DFT results

BiAlNiPd(100) surface (space group Pmn21), film 4.2 angstroms in thickness
functional: PET-OMat-S (machine-learned potential)
E_surf: 0.96 J/m^2

CSi5 (space group P-6m2), P substituting for Si (site 5 of 5), 1 in 30
functional: DFT (PBEsol)
substitutional energy: -0.35 eV

WTiSi4(010) surface (space group Amm2), film 8.4 angstroms in thickness
functional: DFT (PBEsol)
average DOS within approximately ±0.2 eV of the Fermi level: 0.607 states/eV per atom

NaCl-type SnP, H_i^{0} center, 32 atoms per supercell, pure elements as reference
functional: DFT (PBEsol)
remark: doubtful
E_f: 0.84 eV

TiGe2O6 (space group C2)
functional: DFT (PBEsol)
calculated direct gap Eg,dir: 4.040 eV

Cd4MgSTe4 (space group Cm)
functional: DFT (r2SCAN)
unit cell dimension a: 15.01 Å
unit-cell edge length b: 4.533 Å
lattice parameter c: 11.09 Å

GeSi2O6 (space group C2), N_O center (site 3 of 3), 4.17% N-doped
functional: DFT (PBE)
unit cell dimension a: 8.819 Å
unit-cell edge length b: 5.015 Å
lattice parameter c: 5.580 Å
average distance from the dopant site to its 2 nearest neighbors: 1.780 Å
ΔV_atom/V_atom: 0.578 %

AlGaIn2As4 (space group R3m), Cd_Ga center, substitution level 1/4
functional: DFT (PBEsol)
unit cell dimension a: 4.164 Å
lattice parameter c: 41.06 Å
average distance from the dopant site to its 4 nearest neighbors: 2.594 Å
ΔV_atom/V_atom: 0.889 %

gray Se, P_Se center, substitution level 1/27
functional: r²SCAN+D3(BJ)
substitutional energy: 0.66 eV

MgCdZnS3 (space group P3m1), Hg substituting for Cd (site 2 of 2), 1 in 6
functional: DFT (PBE)
unit cell dimension a: 4.017 Å
lattice parameter c: 19.78 Å
average distance from the dopant site to its 4 nearest neighbors: 2.559 Å
ΔV_atom/V_atom: 0.234 %

Ge3Si11 (space group Cm)
functional: DFT (PBE)
remark: doubtful: the k-points may have missed a band edge, or a crossing of bands
calculated widest band gap in the vicinity of the Fermi level: 0.606 eV
calculated occupied-unoccupied gap: 0.606 eV

TaHfSe4 (space group C2/m)
functional: PBE+D3(BJ)
average DOS within approximately ±0.2 eV of the Fermi level: 0.348 states/eV per atom

dolomite MgCaC2O6
functional: MACE-MPA-0 (machine-learned potential)
cell volume per atom: 11.0 Å³ per atom
experimental value: volume = 10.71 Å³/atom (diffraction)

SnO (space group Pmn21), O_i^{0} center, +2.4% biaxial strain in the (010) plane, 32-atom supercell
functional: rVV10
largest host-atom relaxation distance: 0.411 Å

Co2CuAg (space group P-6m2), Au substituting for Co (next to 6 Co and 6 Cu), 6.25% Au
functional: DFT (PBEsol)
average DOS within approximately ±0.4 eV of the Fermi level: 1.045 states/eV per atom
spin polarization P close to the Fermi level: -68.15 %
net spin magnetization integrated over the cell: 24.19 μ_B
largest local magnetic moment (spin contribution): 1.758 μ_B

ScIn3O6 (space group R32)
functional: MACE-MPA-0 (machine-learned potential)
compression modulus: 157 GPa